Simulation summary

Q: What does GGA-PBEsol give for Zr4N3 [R-3m] (remark: without LO-TO splitting)?
A: The highest-frequency Γ mode without LO–TO splitting is 524 cm-1.

Q: What does r²SCAN give for Cd2CuGaO4 [I-42m]?
A: The density of states N(E) averaged over approximately EF ± 0.2 eV is 0.297 states/eV per atom, the near-EF spin polarization is -86.02 % and the largest local magnetic moment (spin contribution) is 0.141 μB.

Q: What does GGA-PBEsol give for Na2SiSO6 [R3] (remark: doubtful)?
A: The directionally averaged hole effective mass (harmonic mean) is 7.387 m0.

Task: estimate the r2SCAN+D3(BJ) result for PtS6SnZr [P3m1].
Answer: density 5.158 g/cm³, average distance from each atom to its closest neighbor 2.505 angstrom, a 3.620 angstrom, lattice constant c 16.95 angstrom and mean bond length between the Zr site and its 6 nearest neighbours 2.552 angstrom

Task: estimate the DFT-LDA result for GeRuV [P-6m2].
Answer: average volume per atom 13.5 Å³/atom

Q: What does HSE give for Br2ClTl3 [P-3m1]?
A: The average volume per atom is 37.2 Å³/atom.

Q: What does GGA-PBEsol give for As2Ga7Sb5 [R3m]?
A: The lowest optical phonon frequency at Γ (imaginary shown as negative) is 27.17 cm-1.

Task: estimate the WC result for ZrNi2P2 [P-3m1].
Answer: density of states N(E) averaged over approximately EF ± 0.2 eV 0.742 states/eV per atom

Task: estimate the r²SCAN result for MnPtO3 [R-3].
Answer: density 8.732 g/cm³, average distance from each atom to its closest neighbor 2.032 angstrom, a 5.274 angstrom, lattice constant c 14.12 angstrom and mean bond length between the Mn site and its 6 nearest neighbours 2.188 angstrom

Task: estimate the rVV10 result for GaCl [Cmcm] (+1.6% uniaxial strain along [001], other dimensions held) (remark: without LO-TO splitting).
Answer: highest-frequency Γ mode without LO–TO splitting 283 cm-1

Q: What does PET-OMat-S (machine-learned potential) give for AgCu2PS4 [Pmn21]?
A: The average volume per atom is 18.8 Å³/atom.

Task: estimate the PET-OMat-S (machine-learned potential) result for Au2InNi [I4/mmm].
Answer: modulus of rigidity (Hill average) 14.70 GPa, Hill Young's modulus EH 42.43 GPa, C11 134.6 GPa, C12 119.8 GPa, C13 120.8 GPa and C33 133.1 GPa

Q: What does mBEEF give for H4Na4PdPt [Cmmm]?
A: The density of states N(E) averaged over approximately EF ± 0.2 eV is 0.057 states/eV per atom.

Q: What does PET-OMat-S (machine-learned potential) give for Co6In2Sc3Zn [C2/m]?
A: The modulus of rigidity (Hill average) is 55.99 GPa, the Hill Young's modulus EH is 146.9 GPa, the Poisson's ratio from the Hill-averaged bulk and shear moduli is 0.312, the aggregate compressional wave velocity VP is 5.226 km/s, the isotropic aggregate VS is 2.731 km/s and the Debye temperature ΘD from the average sound velocity is 373.5 K.

Q: What does SevenNet-0 (machine-learned potential) give for O2Sn [P21] (remark: without LO-TO splitting)?
A: The highest-frequency Γ mode without LO–TO splitting is 846 cm-1.
Experiment gives O2Sn (rutile, P42/mnm) a highest zone-centre phonon of 782 cm⁻¹ (single crystal, B2g, Raman active).

Task: estimate the HISS result for ordered Ge0.5Si2.5C [Pmm2] (ε_[100] = +3.6%, uniaxial) (remark: doubtful).
Answer: calculated E_gap 0.45 eV

Q: What does DFT-LDA give for AuCuGa2Te2Se2 [C2]?
A: The calculated E_gap is 0.00 eV.

Q: What does HSE give for ZrTe [P-6m2]?
A: The lowest optical phonon frequency at Γ (imaginary shown as negative) is 208.3 cm-1.

Task: estimate the r2SCAN+D3(BJ) result for Br3ClLu2S4Sc2 [Fmm2].
Answer: density 4.490 g/cm³, average distance from each atom to its closest neighbor 2.607 angstrom, a 7.636 angstrom, lattice constant b 10.36 angstrom, lattice constant c 15.78 angstrom and mean Br–neighbor distance (2 nearest neighbors) 2.707 angstrom

Q: What does r²SCAN give for SrMgPt2Sn [I-4m2]?
A: The density of states N(E) averaged over approximately EF ± 0.2 eV is 0.429 states/eV per atom, the Drude plasma energy ħω_p averaged over directions is 5.129 eV, the Drude plasma frequency for light polarized in the basal plane is 5.355 eV, the Drude plasma energy ħω_p along the c axis is 4.644 eV, the (ρλ)_avg over directions is 13.92 10⁻¹⁶ Ω m² and the basal-plane resistivity scaling figure of merit (ρ0λ) is 12.28 10⁻¹⁶ Ω m².

Task: estimate the HSE result for PdZr2 [Fmmm].
Answer: calculated E_gap 0.00 eV

Q: What does PBEsol+SOC give for Ba2NiSeO6 [Fm-3m] (remark: not the ground state)?
A: The density of states N(E) averaged over approximately EF ± 0.2 eV is 0.500 states/eV per atom, the largest local magnetic moment (spin contribution) is 1.450 μB and the magnitude of the largest atomic orbital magnetic moment is 0.279 μB.

Task: estimate the optPBE-vdW result for BeO [P42/mnm].
Answer: average volume per atom 7.3 Å³/atom
Experiment gives it a volume of 6.97 Å³/atom (diffraction).

Q: What does r²SCAN give for LaIrAs [I41md] (-2% biaxial strain in the (100) plane)?
A: The lowest optical phonon frequency at Γ (imaginary shown as negative) is 52.79 cm-1.

Q: What does PBE0 give for HgMg5S3Se3 [P3m1]?
A: The calculated direct band gap is 2.976 eV.

Task: estimate the r²SCAN result for AlBGa2N4 [P-42m].
Answer: directionally averaged hole effective mass (harmonic mean) 0.601 m0

Task: estimate the PET-OMat-S+D3(BJ) (machine-learned potential) result for H6RuSrZn [R3m].
Answer: C44 2.53 GPa and Poisson's ratio from the Hill-averaged bulk and shear moduli 0.379

Task: estimate the PET-OMAD-S (machine-learned potential) result for Al4Pd3Ru [Im-3m].
Answer: average volume per atom 13.7 Å³/atom

Q: What does HSE give for AgSe2Tl [R-3m]?
A: The density of states N(E) averaged over approximately EF ± 0.2 eV is 0.400 states/eV per atom and the average Fermi velocity is 5.070 10⁵ m/s.

Q: What does PBE0 give for Al2C2Ca [P-3m1] ((0001)-plane biaxial strain: -3.6%, cell clamped out of plane)?
A: The calculated direct band gap is 3.549 eV.

Task: estimate the LAK result for SrTiPt2Ga [I-4m2] (-0.5% biaxial strain in the (001) plane).
Answer: density of states N(E) averaged over approximately EF ± 0.2 eV 0.900 states/eV per atom, energy relative to the unstrained structure 0.482 meV per atom and average in-plane normal stress (+ tensile, − compressive) -0.730 GPa

Task: estimate the SevenNet-l3i5 (machine-learned potential) result for Al3Hf2W [R-3m].
Answer: C44 58.29 GPa, Poisson's ratio from the Hill-averaged bulk and shear moduli 0.294, aggregate compressional wave velocity VP 4.287 km/s, isotropic aggregate VS 2.317 km/s and Debye temperature ΘD from the average sound velocity 296.4 K